Calculated properties

optB88-vdW gives the (001) surface of C49 TiSi2 (Cmcm) (8.8 Å film) an electronic DOS in a window of about ±0.2 eV centered on the Fermi energy of 0.336 states/eV per atom.
PBE gives the (001) surface of tetragonal WSi2 (I4/mmm) (7.8 Å film) an electronic DOS in a window of about ±0.2 eV centered on the Fermi energy of 0.602 states/eV per atom.
r²SCAN gives the (100) surface of W2MoGe2Si4 (Fmm2) (6.9 Å film) an electronic DOS in a window of about ±0.2 eV centered on the Fermi energy of 0.632 states/eV per atom.
PBE gives the (110) surface of MoGeSi (I4mm) (7.0 Å film) an electronic DOS in a window of about ±0.2 eV centered on the Fermi energy of 0.734 states/eV per atom.
LDA gives a sheet of Ga2AsI (Cm) (2 layers) an electronic DOS in a window of about ±0.2 eV centered on the Fermi energy of 0.148 states/eV per atom.
LDA predicts that a nanosheet of MnPSe3 (C2/m) (1 layer thick) (remark: not the ground state) has an electronic DOS in a window of about ±0.2 eV centered on the Fermi energy of 0.233 states/eV per atom, an electron spin polarization in an energy window around E_F of 22.37 % and a maximum atom-resolved spin moment of 4.466 μB.
PBE predicts that the (101) surface of gamma-ZrH (P42/mmc) (8.2 Å film) has an electronic DOS in a window of about ±0.2 eV centered on the Fermi energy of 0.868 states/eV per atom.
WC predicts that WVO4 (010) (Cmmm) (6.9 Å slab) has an electronic DOS in a window of about ±0.2 eV centered on the Fermi energy of 0.520 states/eV per atom, an electron spin polarization in an energy window around E_F of 30.97 % and a maximum atom-resolved spin moment of 1.713 μB.
LDA (VWN) gives FeCo3 (Pmmm) an electronic DOS in a window of about ±0.2 eV centered on the Fermi energy of 1.165 states/eV per atom, an electron spin polarization in an energy window around E_F of -37.88 % and a maximum atom-resolved spin moment of 2.393 μB.
MS2 gives W6Mo (11-20) (R-3) (17.9 Å slab) an electronic DOS in a window of about ±0.2 eV centered on the Fermi energy of 0.604 states/eV per atom.
LDA predicts that a nanosheet of TiSnS4 (C2/m) (2 ML) (remark: doubtful) has an electronic DOS in a window of about ±0.2 eV centered on the Fermi energy of 0.177 states/eV per atom.
PBE predicts that KMnP (P4/nmm) (remark: not the ground state) has an electronic DOS in a window of about ±0.2 eV centered on the Fermi energy of 0.745 states/eV per atom, an electron spin polarization in an energy window around E_F of -44.78 % and a maximum atom-resolved spin moment of 1.796 μB. Measurements on KMnP (P4/nmm) find an ordered moment of 3.96 μB (powder, for Mn, 12 K, neutron diffraction).
PBEsol gives NiPt (10-10) (R-3m) (4.6 Å slab) an electronic DOS in a window of about ±0.2 eV centered on the Fermi energy of 1.817 states/eV per atom, an electron spin polarization in an energy window around E_F of -55.05 % and a maximum atom-resolved spin moment of 0.886 μB.
PBEsol predicts that ThGe2 (001) (Cmcm) (9.9 Å slab) (remark: doubtful) has an electronic DOS in a window of about ±0.2 eV centered on the Fermi energy of 0.577 states/eV per atom.
LDA predicts that Ti4CN3 (11-20) (R-3m) (4.5 Å slab) has an electronic DOS in a window of about ±0.2 eV centered on the Fermi energy of 0.447 states/eV per atom.
PBEsol predicts that the (001) surface of Ni2GeSi (P21/m) (17.0 Å film) has an electronic DOS in a window of about ±0.2 eV centered on the Fermi energy of 0.350 states/eV per atom.